First-principles data

compound & symmetry & case & theory & remark & result & measured \\
\hline
Cu$_{2}$AlSb & Pmn2$_{1}$ & - & DFT-PBE & - & volume per atom 17 Å³/atom & - \\
silicon carbide & R-3m & +0.8% [11-20] uniaxial strain & DFT-PBEsol & - & calculated smallest direct gap 1.731 eV & unstrained SiC (3C, F-43m): smallest direct gap = 6.0 eV (298 K) \\
stishovite (silicon dioxide) & P4$_{2}$/mnm & +1.5% [110] uniaxial strain & GW (G0W0 from PBE) & - & calculated smallest direct gap 7.768 eV & unstrained SiO2 (P42/mnm): optical gap = 8.75 eV (single crystal, 290 K, optical absorption threshold) \\
GaB$_{5}$N$_{3}$Sb$_{3}$ & C2 & at 3 GPa & HSE06@PBE & - & calculated band-gap energy 0.7 eV & - \\
ZrS2 & P-3m1 & - & DFT (LDA) & - & lowest optical phonon frequency at Γ (imaginary shown as negative) 165.5 cm⁻¹ & - \\
SnGeSi$_{6}$ & Pm & +1.5% [010] uniaxial strain & DFT-HSE06 & doubtful: the step to a band edge, which was taken from another method's bands, may not hold here & calculated band-gap energy 0.8 eV & - \\
K2SrH2Br2 & P4/mmm & at 2 GPa & PBEsol+D3 & - & calculated smallest direct gap 2.665 eV & - \\
Sn2Ge2SeS2Te & Pm & -0.8% uniaxial strain along [001] & DFT (LDA) & doubtful: the k-points may have missed a band edge, or a crossing of bands & direction-averaged hole mass m$_{h}$ (harmonic mean) 0.401 mₑ & - \\
Ni6Ge2P & P-62m & +1% biaxial strain in the (0001) plane & WC & - & calculated band-gap energy 0.0 eV & - \\
double perovskite Ba2MnMoO6 & Fm-3m & - & DFT-PBEsol & doubtful & volume per atom 13 Å³/atom & volume = 13.69 Å³/atom (diffraction) \\
La$_{2}$FeAlO$_{6}$ & P4/mmm & - & MACE-MPA-0 (machine-learned potential) & - & volume per atom 12 Å³/atom & - \\
orthorhombic copper germanium selenide & - & - & PET-OMat-S (machine-learned potential) & - & volume per atom 22 Å³/atom & Cu2GeSe3 (Cc): volume = 21.48 Å³/atom (293 K, diffraction) \\
Bi$_{4}$Te$_{3}$Se$_{3}$ & - & two-dimensional crystal, under an in-plane biaxial strain of +1.5% & HSE06@PBE & - & ionisation energy 6.0 eV & - \\
In$_{5}$NP$_{2}$As$_{2}$ & R3m & - & DFT-PBE & - & E$_{form}$ 0.0 eV atom⁻¹ & - \\
RuMoCN & P-6m2 & at 2 GPa & DFT-r2SCAN & - & average DOS within approximately ±0.2 eV of the Fermi level 0.671 states/eV per atom & - \\
TiRuP & P-62m & - & DFT-r2SCAN & doubtful: it includes the strain energy of another functional's geometry & E$_{form}$ -1.1 eV atom⁻¹ & - \\
HfSn3S8 & - & sheet & DFT-PBEsol & - & electron affinity 5.8 eV & - \\
EuRh2Sn4 & Cmcm & - & PBE+U & - & maximum local spin moment 6.730 μB & - \\
CsW3Cl9 & P-3 & -1.6% biaxial strain in the (0001) plane & DFT-PBEsol & - & volume per atom 27 Å³/atom & - \\
BiSbS3 & - & sheet, +1.5% uniaxial strain in its plane, at right angles to a shortest lattice vector & DFT-PBEsol & - & calculated band-gap energy 0.7 eV & - \\
β-tin silicon & - & +2% (001) biaxial strain & DFT-PBE & - & average DOS within approximately ±0.2 eV of the Fermi level 0.369 states/eV per atom; average band velocity magnitude at E$_{F}$ 12.54 10⁵ m/s; E(ε) − E(0) 7.077 meV atom⁻¹; mean in-plane stress σ$_{∥}$ (positive = tensile) 3.662 GPa & - \\
anhydrite (calcium sulphate) & Cmcm & -4.5% (010) biaxial strain & PET-MAD-S 1.6 (machine-learned potential) & - & volume per atom 12 Å³/atom & unstrained CaSO4 (Cmcm): volume = 12.72 Å³/atom (diffraction) \\
NaCl-type lutetium monosulfide & - & - & DFT-r2SCAN & - & average DOS within approximately ±0.2 eV of the Fermi level 0.401 states/eV per atom; average band velocity magnitude at E$_{F}$ 9.716 10⁵ m/s; Voigt–Reuss–Hill shear modulus 51.83 GPa; VRH-averaged elastic modulus E 134.8 GPa; elastic tensor component C$_{11}$ 280.7 GPa; elastic tensor component C$_{12}$ 28.67 GPa & - \\
rutile tantalum dioxide & - & biaxially strained by +1% in the (001) plane, cell otherwise fixed & DFT (LDA) & - & average DOS within approximately ±0.2 eV of the Fermi level 0.382 states/eV per atom & - \\